{"formula": "SnSTe", "sg": "P3m1, trigonal", "case": "under uniaxial strain of +3% in the [0001] direction", "xc": "r2SCAN", "theoretical band gap [eV]": 0.00}
{"formula": "In3Al3N2P4", "sg": "P3m1", "xc": "PBEsol", "volume [Å³/atom]": 19.3}
{"formula": "TaZrCN", "sg": "R3m, rhombohedral", "xc": "PBEsol", "formation energy [eV/atom]": -1.24}
{"formula": "ordered PbZr0.5Ti0.5O3", "sg": "P4/mmm, tetragonal", "xc": "HSEsol", "theoretical band gap [eV]": 3.24}
{"formula": "ScPb3B3", "sg": "R3m, rhombohedral", "case": "keeping the ScGa3B3 lattice", "xc": "PBEsol", "mean distance to the nearest neighbour [Å]": 1.838, "mean distance from the Pb site to its 3 nearest neighbours [Å]": 2.397}
{"formula": "CdZn5S3Se3", "sg": "Cm", "case": "+3% biaxial strain in the (100) plane", "xc": "LDA", "lattice constant a [Å]": 18.97, "lattice constant b [Å]": 3.997, "lattice constant c [Å]": 6.958, "density [g/cm³]": 4.899, "mean distance to the nearest neighbour [Å]": 2.377, "shortest distance from Se to its first shell of neighbours [Å]": 2.403}
{"formula": "Mn2CoPd", "sg": "P4/mmm, tetragonal", "xc": "PW91", "density of states within about 0.2 eV of the Fermi level [states/eV per atom]": 0.433, "mean Fermi velocity [10⁵ m/s]": 3.544, "spin polarisation near the Fermi level [%]": 65.43, "largest spin moment on one atom [μB]": 3.674}
{"formula": "TaNbO5", "sg": "Pm", "case": "at 12 GPa", "xc": "HSE06@PBE", "theoretical band gap [eV]": 4.71}
{"formula": "Ba2SrO3", "sg": "P-3m1", "xc": "SevenNet-l3i5 (machine-learned potential)", "elastic constant C44 [GPa]": 40.61}
{"formula": "Sc5GaN6", "sg": "C2/m, monoclinic", "xc": "PBEsol", "remark": "without LO-TO splitting", "highest zone-center phonon frequency [cm-1]": 664}
{"formula": "NbMoSe2Te2", "sg": "Pm, monoclinic", "xc": "PBE+D3(BJ)", "density of states within about 0.4 eV of the Fermi level [states/eV per atom]": 0.428}
{"formula": "ZnIn2Se4", "sg": "I-4, tetragonal", "case": "-2% biaxial strain parallel to (001)", "xc": "PBEsol", "volume [Å³/atom]": 26.5, "experimental value": "unstrained ZnIn2Se4 (I-4): volume 26.60 Å³/atom (diffraction)"}
{"formula": "TaMoSe4", "case": "isolated sheet", "xc": "rev-vdW-DF2", "density of states within about 0.2 eV of the Fermi level [states/eV per atom]": 0.588}
{"formula": "RbCuF3", "sg": "Pm-3m", "case": "on the lattice of RbFeF3", "xc": "PBEsol", "density of states within about 0.4 eV of the Fermi level [states/eV per atom]": 0.367, "shear modulus (Hill average) [GPa]": 29.76, "Young's modulus (Hill average) [GPa]": 77.18, "elastic constant C11 [GPa]": 92.76, "elastic constant C12 [GPa]": 48.52, "elastic constant C44 [GPa]": 36.31}
{"formula": "ordered In0.75Ga0.25P0.5As0.5", "sg": "P3m1, trigonal", "xc": "PBEsol", "lattice constant a [Å]": 4.146, "lattice constant c [Å]": 13.66, "density [g/cm³]": 5.111, "mean distance to the nearest neighbour [Å]": 2.518}
{"formula": "CsCoGeO4", "sg": "Pna21", "xc": "PBE+U", "net magnetic moment [μB/atom]": 0.00}